rhombohedral antimony, at 3 GPa / r²SCAN+SOC / calculated bandgap: 0.00 eV [expt.: Sb (amorphous) at ambient pressure: band gap = 0.1 eV]
SiGeO4 [P1], at 2 GPa / DFT-PBE / electron band mass: 0.78 m0
orthorhombic Zr2TaCo2Si3 [Cmc21, No. 36], (001) in-plane biaxial strain of -1.6% / DFT-PBEsol / calculated bandgap: 0.00 eV
Janus SnSSe / DFT (LDA) / E_form: -0.42 eV atom⁻¹
InTe [Fm-3m], -3% uniaxial strain along [001] / DFT-PBEsol (remark: without LO-TO splitting) / ω_max(Γ): 125 1/cm
Pb2ZrNbO6 [I4mm] / MACE-MPA-0 (machine-learned potential) / incompressibility: 105 GPa
monoclinic Zn2GaAl3O8 [Cm, No. 8] / SevenNet-l3i5 (machine-learned potential) / average volume per atom: 10.4 Å^3/atom
Sn4S5Se3, sheet, uniaxial strain ε_yy = +0.5%, y in-plane and ⊥ shortest lattice vector / DFT (LDA) (remark: doubtful) / E_vac − E_CBM: 5.38 eV
smithsonite (zinc carbonate), -1.2% uniaxial deformation along [0001] / DFT-PBEsol (remark: without LO-TO splitting) / ω_max(Γ): 1407 1/cm [expt.: unstrained ZnCO3 (R-3c): highest zone-centre phonon = 1408 cm⁻¹ (powder, Raman)]
monoclinic GeSiN2O [Cc, No. 9], +2% uniaxial deformation along [010] / MACE-MPA-0+D3(BJ) (machine-learned potential) / strain-induced change in total energy: 2.509 meV atom⁻¹ / stress along the uniaxial loading direction (positive for tension): 3.117 GPa
antiperovskite Fe3NiN / DFT-PBEsol / total magnetic moment per atom: 1.54 Bohr magnetons per atom [expt.: saturation moment per atom = 1.43 μB (powder)]
tetragonal Ba3CaSb2O [P4/mmm, No. 123] / DFT-PBEsol / E_form: -1.22 eV atom⁻¹
trigonal Co2RhPt [P3m1, No. 156] / MACE-MPA-0 (machine-learned potential) / E_form: 0.04 eV atom⁻¹
Hf4TiSnS12, sheet / SCAN / E_vac − E_CBM: 5.86 eV
PtPdSi [F-43m] / PET-MAD-S 1.6 (machine-learned potential) / average volume per atom: 15.3 Å^3/atom
orthorhombic indium(I) iodide [Cmcm, No. 63] / DFT (r2SCAN) / average volume per atom: 37.9 Å^3/atom [expt.: volume = 37.35 Å³/atom (diffraction)]
TaWAl10 [P312] / MACE-MPA-0 (machine-learned potential) / average volume per atom: 15.4 Å^3/atom
rhombohedral Na3Fe3PtO8 [R-3m, No. 166] / DFT-PBEsol (remark: not the ground state; doubtful: the cells may be in different spin or electronic states, so their differences needn't come from the stated change) / E_form: -1.26 eV atom⁻¹
monoclinic Pd2CoNiSn2Si2 [Pm, No. 6] / DFT-PBE / density of states N(E) averaged over approximately E_F ± 0.2 eV: 0.312 states/eV per atom
triphylite (lithium iron phosphate), (100) in-plane biaxial strain of +1.6% / DFT-PBE (remark: not the ground state) / max. atomic spin moment m_s: 3.604 μB / strain-induced change in total energy: 2.449 meV atom⁻¹ / mean in-plane normal stress in the tension-positive convention: 2.560 GPa [expt.: unstrained LiFePO4 (olivine, Pnma): ordered moment = 3.8 μB (for Fe, neutron diffraction)]
hexagonal TaW4N5 [P-6m2, No. 187] / PET-OMat-S (machine-learned potential) / modulus of rigidity (Hill average): 134.8 GPa / Young's modulus E in the Hill approximation: 358.8 GPa / single-crystal elastic constant C11: 595.9 GPa / single-crystal elastic constant C12: 202.7 GPa / single-crystal elastic constant C13: 261.6 GPa / single-crystal elastic constant C33: 535.4 GPa
tetragonal zirconium silicate [I41/amd, No. 141], -3% uniaxial deformation along [110] / DFT (r2SCAN) / average volume per atom: 10.9 Å^3/atom [expt.: unstrained ZrSiO4 (I41/amd): volume = 10.99 Å³/atom (diffraction)]
ZrSiC2 [R3m] / DFT (LDA) / electron band mass: 0.47 m0
CdZnS2 [P3m1] / DFT-PBEsol / calculated density: 4.580 g/cm3 / average nearest-neighbor distance ⟨d_NN⟩: 2.373 Å / cell length a: 3.938 Å / unit-cell parameter c: 6.532 Å / mean bond length between the S site and its 4 nearest neighbours: 2.428 Å